NpOSe (P4/nmm): theory against experiment

Lattice constant a. Calculations give 3.812 Å with PBEsol. In the lab it is 3.873 Å (100 K, diffraction).

Lattice constant c. Calculations give 6.876 Å with PBEsol. Experiment gives 6.924 Å (100 K, diffraction).

Volume. Calculations give 17.44 Å³/atom with MACE-MPA-0 (machine-learned potential), 17.71 Å³/atom with r²SCAN, 17.72 Å³/atom with SevenNet-0 (machine-learned potential) and 16.65 Å³/atom with PBEsol. Experiment gives 17.31 Å³/atom (100 K, diffraction).